{"compound": "InGaSb2", "space_group": "Cm", "method": "MACE-MPA-0 (machine-learned potential)", "remark": "without LO-TO splitting", "top optical phonon [cm-1]": 196}
{"compound": "Mg2Cd2SeTe3", "space_group": "C2, No. 5", "method": "PBEsol", "hole mass (harmonic mean over directions) [m_e]": 0.286}
{"compound": "TiGe3O8", "space_group": "C2/m, No. 12", "method": "optB86b-vdW+U", "mean electron mass [m_e]": 1.10}
{"compound": "Sn4C3Ge", "space_group": "R3m, No. 160", "system": "+0.8% (0001) biaxial strain", "method": "LDA", "density of states within about 0.2 eV of the Fermi level [states/eV per atom]": 0.126, "mean in-plane stress, positive in tension [GPa]": 1.460}
{"compound": "Ba4GaTaO8", "space_group": "C2/m, No. 12", "system": "+2.4% [100] uniaxial strain", "method": "PBEsol", "calculated smallest direct gap [eV]": 3.295}
{"compound": "TaMo3S7Te", "space_group": "Cm", "method": "r2SCAN+rVV10", "remark": "doubtful: it includes the strain energy of another functional's geometry", "energy of formation [eV/atom]": -1.00}
{"compound": "HfSn3O8", "space_group": "I-42m, No. 121", "system": "5 GPa", "method": "optB88-vdW", "calculated band gap [eV]": 2.12}
{"compound": "GaAl2P2N", "space_group": "P3m1, No. 156", "method": "PBEsol", "shear modulus (Hill average) [GPa]": 50.92, "Young's modulus (Hill average) [GPa]": 131.2, "elastic constant C11 [GPa]": 168.6, "elastic constant C12 [GPa]": 70.69, "elastic constant C13 [GPa]": 55.93, "elastic constant C33 [GPa]": 231.2}
{"compound": "ZrNb2N3", "space_group": "C2/m, No. 12", "method": "PBE", "remark": "doubtful: it includes the strain energy of another functional's geometry", "energy of formation [eV/atom]": -1.24}
{"compound": "AlIn3N2As2", "space_group": "Pm", "system": "-1.5% uniaxial strain along [100]", "method": "PET-OMat-S (machine-learned potential)", "volume [Å³/atom]": 19.6}
{"compound": "high-temperature tetragonal niobium oxide phosphate", "method": "HSE06@PBE", "calculated band gap [eV]": 5.31}
{"compound": "Zr4S3Se3Te2", "space_group": "Pm", "method": "PET-OMat-S (machine-learned potential)", "remark": "doubtful: it includes the strain energy of another functional's geometry", "energy of formation [eV/atom]": -1.29}
{"compound": "RuNiAl2", "space_group": "P4/mmm, No. 123", "system": "+1.6% (001) biaxial strain", "method": "LAK", "calculated band gap [eV]": 0.00}
{"compound": "bcc zirconium", "method": "PBEsol", "volume [Å³/atom]": 21.8, "experimental value": "volume = 23.72 Å³/atom (diffraction)"}
{"compound": "BaPd2CTe", "space_group": "P4mm, No. 99", "method": "PBEsol", "volume [Å³/atom]": 20.6}
{"compound": "Ag3SbSe3", "space_group": "R3c, No. 161", "method": "PET-OMat-S+D3(BJ) (machine-learned potential)", "lowest optical phonon at the zone centre (negative if imaginary) [cm⁻¹]": 12.46}
{"compound": "In2GaAlO6", "space_group": "P-6m2, No. 187", "method": "mBJ", "mean electron mass [m_e]": 0.35}
{"compound": "Hg2PBr", "space_group": "R3m, No. 160", "method": "PBEsol", "volume [Å³/atom]": 29.2}
{"compound": "manganese diiodide", "system": "2D sheet", "method": "r2SCAN", "remark": "not the ground state", "largest spin moment on one atom [μB]": 4.483}
{"compound": "tungsten(IV) selenide", "system": "2D sheet", "method": "HSE06@PBE", "calculated smallest direct gap [eV]": 2.214}
{"compound": "NbW", "space_group": "Cmmm, No. 65", "system": "-1.5% [010] uniaxial strain", "method": "PET-OMat-S (machine-learned potential)", "remark": "without LO-TO splitting", "top optical phonon [cm-1]": 221}
{"compound": "K2NiF4", "space_group": "I4/mmm", "method": "PET-OMat-S (machine-learned potential)", "volume [Å³/atom]": 15.6, "experimental value": "volume = 15.06 Å³/atom (diffraction)"}
{"compound": "PbHgSe2", "space_group": "P-6m2, No. 187", "method": "optB88-vdW", "volume [Å³/atom]": 35.4}
{"compound": "alpha-trilithium nitride", "method": "PBE", "mean electron mass [m_e]": 0.30}